Within rVV10, triclinic C3 S8 in P-1, No. 2 (at a pressure of 3 GPa) is found to have a volume of 18.1 Å³/atom. When C3 S8 (P-1) at ambient pressure is measured, the volume is 20.98 Å³/atom (diffraction).

Within PET-OMat-S (machine-learned potential), hexagonal Co1 S2 Ti6 in P-62m, No. 189 is found to have an energy of formation of -0.78 eV/atom.

Within PBEsol, cubic Be1 Fe2 Si1 in Fm-3m, No. 225 is found to have a net moment of 0.27 μB/atom.

Within CHGNet 0.3.0 (machine-learned potential), tetragonal Cr1 Gd2 O6 in I-42m, No. 121 is found to have a bulk modulus of 104 GPa.

cubic Sb4 U3 in I-43d, No. 220 was studied in MS1, where its largest spin moment on one atom equals 1.988 μB. Measurements on it find an ordered moment of 1.72 μB (Th3P4 type, for U, U1-4 sites, net moment along [001]).

cubic Ru1 W1 in Pm-3m, No. 221 was studied in PET-OMat-S (machine-learned potential), where its volume equals 15.2 Å³/atom.

Within HLE16, orthorhombic Al1 As1 Ga4 P4 in Imm2, No. 44 is found to have a hole mass (harmonic mean over directions) of 0.311 m_e.

Within PBEsol, V3Co4Si in Pmmm is found to have a volume of 11.3 Å³/atom.

Sc2MnMoO6 in R3 was studied in PBEsol (remark: doubtful), where its energy of formation equals -2.57 eV/atom.

Within LDA, trigonal C3 Ge1 Pb8 in P3m1, No. 156 is found to have a density of states within about 0.4 eV of the Fermi level of 0.434 states/eV per atom.

Within WC, trigonal Cr1 Li1 Te2 in P-3m1, No. 164 is found to have a net moment of 0.75 μB/atom.

Within HSE12s, CuNbO3 in P21/c (-2% biaxial strain in the (001) plane) is found to have a calculated band gap of 1.95 eV. When unstrained CuNbO3 (monoclinic, C2/m) is measured, the band gap is 2.0 eV.

tetragonal Fe2 P2 U1 in P4/nmm, No. 129 (biaxially strained by +1.5% in the (001) plane) was studied in PBEsol, where its volume equals 13.4 Å³/atom.

Within PBEsol, orthorhombic Cu2 Ti1 in Cmcm, No. 63 (+1.5% uniaxial deformation along [001], cell otherwise fixed) is found to have a density of states within about 0.2 eV of the Fermi level of 0.571 states/eV per atom, an energy relative to the unstrained cell of 2.370 meV/atom and a uniaxial stress, positive in tension of 3.688 GPa.

Within HSE06, orthorhombic Mg3 O1 Si1 in Imma, No. 74 (remark: doubtful: it includes the strain energy of another functional's geometry) is found to have an energy of formation of -1.06 eV/atom.

trigonal Ag2 Cd1 La2 Zn1 in P-3m1, No. 164 was studied in r2SCAN+rVV10, where its energy of formation equals -0.33 eV/atom.